Simulation summary

Cs3Na3As2 [R-3m], Pb substituting for Na, 1 in 12 by DFT (LDA) (remark: doubtful: the moment doesn't fit the electron count, so bands are partly filled on this k-mesh) => net spin magnetic moment per cell 1.998 μB, maximum atom-resolved spin moment 0.575 μB
hexagonal VMoS3Te [P-6m2, #187], tungsten substituting for molybdenum (W_Mo) (next to 6 S), 1 in 6 by rVV10 => average DOS within approximately ±0.4 eV of the Fermi level 0.392 states/eV per atom, spin polarization near the Fermi level -28.35 %, net spin magnetic moment per cell 4.605 μB, maximum atom-resolved spin moment 0.719 μB
monoclinic Cd3SeTe2 [Cc, #9], antimony substituting for selenium (Sb_Se), 1 in 6 by DSH (remark: doubtful) => net spin magnetic moment per cell 0.500 μB, maximum atom-resolved spin moment 0.130 μB
tetragonal Sn2Ni9Sb [P4/mmm, #123] by DFT (LDA) => average DOS within approximately ±0.4 eV of the Fermi level 0.597 states/eV per atom
monoclinic Al4Ga4As7Sb [Cm, #8], neutral aluminum-site vacancy (V_Al) (site 4 of 4), 32-atom cell by DFT-PBEsol (remark: doubtful) => net spin magnetic moment per cell 0.351 μB, maximum atom-resolved spin moment 0.085 μB
cubic antiperovskite Ca3GeO [Pm-3m], Nb substituting for Ca, 1 in 21 by DFT-HSE06 => calculated maximum gap around the Fermi energy 0.421 eV, calculated energy of the lowest unoccupied state relative to the highest occupied state 0.421 eV, net spin magnetic moment per cell 3 μB, maximum atom-resolved spin moment 1.698 μB [experimental value: undoped Ca3GeO (Imma): band gap 0.8 eV (powder, diffuse reflectance)]
triclinic disodium calcium diphosphate (Na2CaP2O7) [P-1, #2], neutral phosphorus-site vacancy (V_P) (site 1 of 2), 48-atom cell by SOGGA => net spin magnetic moment per cell 5 μB, maximum atom-resolved spin moment 1.269 μB
orthorhombic Cd3PbSe2Te2 [Amm2, #38], (010) face, 15.1 Å film by DFT (LDA) (remark: doubtful: it includes the strain energy of another functional's geometry) => surface energy σ 0.23 J/m²
orthorhombic Ta2HfSiGe [Pmc2_1, #26] by PET-MAD-S 1.6 (machine-learned potential) => volume 16.7 Å3/atom
tetragonal NiCo2Mo [I-4m2, #119], vanadium substituting for molybdenum, 1 in 9 by DFT-r2SCAN (remark: doubtful: it includes the strain energy of another functional's geometry) => substitution energy -0.81 eV
Sr4IrPd [C2/c], (001) surface, 9.6 Å film by r²SCAN+SOC (remark: doubtful: it includes the strain energy of another functional's geometry) => surface energy σ 0.46 J/m²
monoclinic FeAlY2I2 [Cm, #8] by rev-vdW-DF2 => calculated bandgap 0.00 eV
trigonal Mn8Ta3Hf [P3m1, #156] by DFT-HSE06 => maximum atom-resolved spin moment 3.752 μB
tetragonal Co2FeMn [I-4m2, #119] by MVS => average DOS within approximately ±0.4 eV of the Fermi level 0.885 states/eV per atom, spin polarization near the Fermi level -68.33 %, maximum atom-resolved spin moment 3.362 μB
Mg3Co4Si4 [I-43m], Zn substituting for Mg, 1 in 12 by DFT-HSE06 => average DOS within approximately ±0.4 eV of the Fermi level 0.279 states/eV per atom
V2MoSi [Ama2], neutral Mo vacancy, 32-atom cell by DFT-r2SCAN => average DOS within approximately ±0.4 eV of the Fermi level 0.723 states/eV per atom
monoclinic Ir3ZrMg2 [P2/m, #10] by DFT-HSE06 => average DOS within approximately ±0.4 eV of the Fermi level 0.242 states/eV per atom
hexagonal tantalum(IV) selenide (TaSe2) [P-6m2, #187], lanthanum substituting for tantalum (La_Ta) (site 2 of 3), 1 in 16 by rVV10 (remark: doubtful: the cells may differ in a second way, such as a distortion that only some of them made, so their differences needn't come from the stated change) => average DOS within approximately ±0.4 eV of the Fermi level 0.634 states/eV per atom
trigonal Ga4CoRuSc3 [P3, #143], neutral native cobalt interstitial (Co_i), 27-atom cell, from the pure elements by DFT-PBEsol => ΔE_f 1.58 eV
monoclinic Cd8Se5Te3 [Pm, #6], neutral tellurium on the selenium site (Te_Se) (site 2 of 5), 32-atom cell, from the pure elements by DFT-HSE06 (remark: doubtful: it includes the strain energy of another functional's geometry) => ΔE_f 0.37 eV
D022 tantalum trialuminide [I4/mmm, #139], zirconium substituting for tantalum (Zr_Ta), 11.1% Zr by OFR2 => average DOS within approximately ±0.4 eV of the Fermi level 0.199 states/eV per atom
monoclinic Al3InSc3N7 [Cm, #8], neutral nitrogen-site vacancy (V_N) (site 1 of 7), 42-atom cell, from the pure elements by OFR2 (remark: doubtful: it includes the strain energy of another functional's geometry) => ΔE_f 3.70 eV
tetragonal Cu2LaMg6 [P4/mmm, #123], cadmium substituting for magnesium (Cd_Mg) (site 2 of 3), 1 in 24 by r²SCAN+SOC => average DOS within approximately ±0.4 eV of the Fermi level 0.500 states/eV per atom
trigonal CuScSe2 [P3m1, #156], (11-20) face, 7.8 Å film by DFT-HSE06 => calculated lowest direct bandgap 2.325 eV
caesium silver iron chloride double perovskite, (110) face, 10.7 Å film by AM05 (remark: not the ground state; doubtful: the gap is so narrow that the bands may be crossed or inverted) => calculated bandgap 0.07 eV [experimental value: bulk Cs2AgFeCl6 (Fm-3m): band gap 1.55 eV]
cubic Laves phase Co2Y, hafnium substituting for yttrium (Hf_Y), 1 in 8 by DFT (LDA) (remark: doubtful: it includes the strain energy of another functional's geometry) => substitution energy -0.50 eV
orthorhombic PdPt4Zr [Cmcm, #63], (010) face, 5.9 Å film by DFT-HSE06 => average DOS within approximately ±0.2 eV of the Fermi level 0.526 states/eV per atom
tetragonal MoSc7N8 [P4/mmm, #123], far pair by DFT-r2SCAN => closest separation of the Mo atom pair 4.441 Å
trigonal CoLiRb2Cl6 [P-3m1, #164], neutral oxygen in an interstitial position (O_i), 30-atom cell by B1WC => calculated maximum gap around the Fermi energy 2.844 eV, calculated energy of the lowest unoccupied state relative to the highest occupied state 2.844 eV
trigonal Sn3Ge11Si2 [P3m1, #156], neutral germanium-site vacancy (V_Ge) (site 6 of 11), 48-atom cell by DFT-HSE06 => calculated energy of the lowest unoccupied state relative to the highest occupied state 0.000 eV, maximum atom-resolved spin moment 0.129 μB
TiWNi2Si2 [P21/m], Cu substituting for Ni (site 2 of 2), 1 in 8 by DFT-HSE06 => average DOS within approximately ±0.4 eV of the Fermi level 0.394 states/eV per atom
Ta3RhPt2 [P4/mmm] by DFT-PBEsol => bulk modulus K 268 GPa